DFT results

Compound; Symmetry; Case; Functional; Remark; Result; expt.
monoclinic K2TaNbO6; Pm; -; DFT-HSE06; doubtful: the cell's symmetry or starting geometry may have kept it from a lower structure; "theoretical maximum bandgap in the neighbourhood of the Fermi energy 3.124 eV; theoretical HOMO-LUMO gap 3.124 eV"; KTa0.5Nb0.5O3 (alloy): band gap = 3.6 eV
paraelectric antimony sulfide iodide; -; neutral S vacancy defect, simulation box of 24 atoms; HSE06@PBE; -; "theoretical maximum bandgap in the neighbourhood of the Fermi energy 2.098 eV; theoretical HOMO-LUMO gap 2.098 eV"; undoped SbSI (Pnma): band gap = 1.9 eV (powder, room-temperature diffuse reflectance)
monoclinic Mg2CdZnTe4; Pm; neutral Te vacancy defect (next to 1 Cd, 1 Mg and 2 Zn), simulation box of 32 atoms; DFT-PBEsol; -; "theoretical maximum bandgap in the neighbourhood of the Fermi energy 1.389 eV; theoretical HOMO-LUMO gap 1.389 eV"; -
trigonal sulphur (S); P3121; -; r²SCANh; -; "theoretical maximum bandgap in the neighbourhood of the Fermi energy 3.467 eV; theoretical HOMO-LUMO gap 3.467 eV"; S (Fddd): band gap = 2.6 eV (300 K)
monoclinic MgCd2S2Se; Cm; ε_biaxial = -2.4%, strain plane (11-20) in the ordered-cell basis; HSE06@PBE; -; "theoretical maximum bandgap in the neighbourhood of the Fermi energy 1.958 eV; theoretical HOMO-LUMO gap 1.958 eV"; -
rhombohedral lithium hexafluoroniobate (LiNbF6); R-3; -; DFT-PBE; -; "theoretical maximum bandgap in the neighbourhood of the Fermi energy 5.449 eV; theoretical HOMO-LUMO gap 5.449 eV"; -
orthorhombic zirconium orthogermanate (ZrGeO4); F222; O-site P (5-fold site), ε_biaxial = +1.5%, strain plane (110) in the ordered-cell basis, P doping level 5%; HSE06+D3(BJ)-ATM; -; "theoretical maximum bandgap in the neighbourhood of the Fermi energy 1.496 eV; theoretical HOMO-LUMO gap 1.441 eV; net magnetic moment of the simulation cell (spin only) 1 Bohr magnetons; highest spin magnetic moment among all atomic sites 0.104 Bohr magnetons"; -
rhombohedral PbAl2SnO6; R3; -; DFT-r2SCAN; -; "theoretical maximum bandgap in the neighbourhood of the Fermi energy 1.741 eV; theoretical HOMO-LUMO gap 1.741 eV"; -
HfSSe; P3m1; -; DFT-PBE; -; "theoretical maximum bandgap in the neighbourhood of the Fermi energy 0.605 eV; theoretical HOMO-LUMO gap 0.605 eV"; -
tetragonal strontium titanium oxide; I4/mcm; -; DFT-PBE; -; "theoretical maximum bandgap in the neighbourhood of the Fermi energy 1.926 eV; theoretical HOMO-LUMO gap 1.926 eV"; band gap = 3.25 eV (perovskite, single crystal, 8 K, time-gated photoluminescence)
tetragonal Zr3GeO8; I-42m; Zr-site vanadium (4-fold site), 16.7% V-doped; DFT-PBEsol; -; "theoretical maximum bandgap in the neighbourhood of the Fermi energy 2.027 eV; theoretical HOMO-LUMO gap 0.207 eV"; -
tetragonal Mg3ZnO4; P-42m; -1% biaxial strain in the (001) plane; DFT-PBE; -; "theoretical maximum bandgap in the neighbourhood of the Fermi energy 2.651 eV; theoretical HOMO-LUMO gap 2.651 eV"; -
SiGe5N8; Pm; neutral N vacancy (site 1 of 8), 28-atom cell; DFT-PBE; -; "theoretical maximum bandgap in the neighbourhood of the Fermi energy 0.949 eV; theoretical HOMO-LUMO gap 0.000 eV"; -
β-trisilicon tetranitride; -; -; DFT (LDA); -; "theoretical maximum bandgap in the neighbourhood of the Fermi energy 3.998 eV; theoretical HOMO-LUMO gap 3.998 eV"; Si3N4 (amorphous): band gap = 5.0 eV (298 K)
trigonal InGa3Se3S; P3m1; neutral Ga self-interstitial, simulation box of 32 atoms; PBE+D3(BJ); -; "theoretical maximum bandgap in the neighbourhood of the Fermi energy 0.726 eV; theoretical HOMO-LUMO gap 0.000 eV"; -
monoclinic Ga2Al3P4As; Cm; neutral P on the Al site (site 2 of 3), simulation box of 30 atoms; HSE06@PBE; -; "theoretical maximum bandgap in the neighbourhood of the Fermi energy 1.190 eV; theoretical HOMO-LUMO gap 0.523 eV"; -
orthorhombic lithium orthothioborate (Li3BS3); Pnma; B-site Si, 1 out of 4; DFT-HSE06; doubtful; theoretical maximum bandgap in the neighbourhood of the Fermi energy 1.999 eV; -
2H-MoS2; P63/mmc; In substituting for Mo, 1 in 8; PBE0; doubtful; theoretical maximum bandgap in the neighbourhood of the Fermi energy 0.657 eV; -
monoclinic sodium phosphate dibasic (Na2HPO4); P21; O-site N (site 4 of 4), 1 out of 16; HSE06@PBE; -; "theoretical maximum bandgap in the neighbourhood of the Fermi energy 2.781 eV; theoretical HOMO-LUMO gap 2.601 eV; net magnetic moment of the simulation cell (spin only) 1 Bohr magnetons; highest spin magnetic moment among all atomic sites 0.274 Bohr magnetons"; -
3R-copper indium oxide; -; In-site Hg, 1 out of 7; HSE06+D3(BJ); -; "theoretical maximum bandgap in the neighbourhood of the Fermi energy 0.913 eV; theoretical HOMO-LUMO gap 0.000 eV; net magnetic moment of the simulation cell (spin only) 1 Bohr magnetons; highest spin magnetic moment among all atomic sites 0.184 Bohr magnetons"; -
Cu4In3AlO8; P2/m; -; r²SCAN+D3(BJ); -; "theoretical maximum bandgap in the neighbourhood of the Fermi energy 0.871 eV; theoretical HOMO-LUMO gap 0.871 eV"; -
orthorhombic iron diarsenide (FeAs2); Pnnm; -; DFT-PBEsol; -; "theoretical maximum bandgap in the neighbourhood of the Fermi energy 0.260 eV; theoretical HOMO-LUMO gap 0.260 eV"; band gap = 0.22 eV (marcasite/loellingite type, thermal gap, from slope Eg/2kT, intrinsic above 170 K, resistivity vs temperature)
RbSn2AsBr2; P-6m2; S substituting for Br, 1 in 8; DFT (LDA); doubtful; theoretical maximum bandgap in the neighbourhood of the Fermi energy 0.334 eV; -
rhombohedral Lu3GaO6; R-3; neutral Ga vacancy defect (site 2 of 2), simulation box of 40 atoms; DFT-r2SCAN; -; "theoretical maximum bandgap in the neighbourhood of the Fermi energy 4.310 eV; theoretical HOMO-LUMO gap 0.000 eV"; -